First-principles data

| formula | theory | width of each of Ce³⁺'s two emission bands at 300 K [meV] |
|---|---|---|
| π-lutetium orthoborate | a calculation of Ce³⁺'s light (PBEsol ΔSCF and a learned potential's force constants) | 169 |